Simulation summary

compound, space group, functional, mean atomic volume [Å3/atom], experiment
CaZnSn intermetallic, F-43m, HSE06, 27.4, CaZnSn (P63mc): volume = 23.86 Å³/atom (diffraction)
LuHSe, P-6m2, r2SCAN, 15.7, -
sodium lead bismuth fluoride (NaPbBiF6), P3, r2SCAN, 14.1, -
ScZrTiAl3, R-3m, r2SCAN, 18.6, -
CsPCl6, C2/c, r2SCAN+rVV10, 26.4, -
mercury indium selenide (HgIn2Se2), P6_3/mmc, r2SCAN+rVV10, 30.6, -
lithium strontium iridium hydride (LiSrIrH6), F-43m, r2SCAN, 10.9, -
Lu2(CN2)3 (lutetium carbodiimide), R32, r2SCAN, 15.2, "volume = 15.16 Å³/atom (293 K, diffraction)"
YSnP2, R-3m, r2SCAN, 22.5, -
NaCaTi2VSiO10, C2, r2SCAN, 11.9, -
wurtz-stannite Cu2MgSiSe4, -, r2SCAN, 22.0, "volume = 21.98 Å³/atom (293 K, diffraction)"
KAuTe, P63/mmc, r2SCAN, 31.4, volume = 30.36 Å³/atom (diffraction)
CaYAu2 intermetallic, Fm-3m, PBE, 23.5, -
brucite Mg(OH)2, P-3m1, HSE06+D3, 7.7, volume = 8.15 Å³/atom (diffraction)
cesium palladium carbide (Cs2PdC2), P-3m1, r2SCAN, 29.5, volume = 29.02 Å³/atom (diffraction)
cesium bismuth antimonide (Cs2BiSb), P2_12_12_1, r2SCAN+rVV10, 47.9, -